DFT results

Formula	Symmetry	Functional	Modulus of elasticity in shear (isotropic) [GPa]	Tensile modulus (isotropic) [GPa]	Poisson's ratio of a randomly oriented polycrystal	Stiffness matrix element C11 [GPa]	Stiffness matrix element C12 [GPa]	Stiffness matrix element C13 [GPa]	experiment
B2 NiAl	Pm-3m	r2SCAN+D4	87.7	227	0.292	240	153	153	shear modulus = 76 GPa, Young's modulus = 190 GPa, Poisson's ratio = 0.31 (CsCl type (B2)), C11 = 204.6 GPa (single crystal), C12 = 143 GPa (B2, single crystal, 298 K)
As3Rh	Im-3, no. 204	r2SCAN	84.0	207	0.231	249	67.9	67.9	-
alunite (Al3H6KO14S2)	-	optB88-vdW	53.6	127	0.184	188	48.9	28.5	-
alpha-Bi2Mg3	-	PBEsol	16.4	43.4	0.319	64.1	34.5	22.7	shear modulus = 13.4 GPa (resonant ultrasound spectroscopy), Young's modulus = 36 GPa (by resonant ultrasound spectroscopy)
GdAl2	Fd-3m	PBE+D3	67.9	160	0.176	178	34.4	34.4	C11 = 169.3 GPa (4 K, measured elastic constants), C12 = 34.92 GPa (4 K, measured elastic constants)
rock salt SeYb	-	HSEsol	39.5	95.0	0.203	133	13.3	13.3	-
rhombohedral Bi	R-3m	HSEsol	20.1	51.5	0.281	87.4	27.3	26.4	shear modulus = 12.5 GPa (rhombohedral), Young's modulus = 32 GPa (rhombohedral), Poisson's ratio = 0.33 (polycrystal, 295 K), C11 = 63.7 GPa (trigonal, single crystal, 298 K, adiabatic), C12 = 24.9 GPa (single crystal, 295 K), C13 = 24.7 GPa (single crystal, ultrasonic pulse echo)
OZn	-	r2SCAN	42.1	115	0.372	210	128	113	shear modulus = 46.8 GPa (zincite, 298 K, isotropic average), Young's modulus = 125 GPa (polycrystal, 298 K), Poisson's ratio = 0.36 (polycrystal, 298 K), C11 = 210 GPa (single crystal), C12 = 120 GPa (zincite, single crystal, 298 K), C13 = 105.1 GPa (single crystal)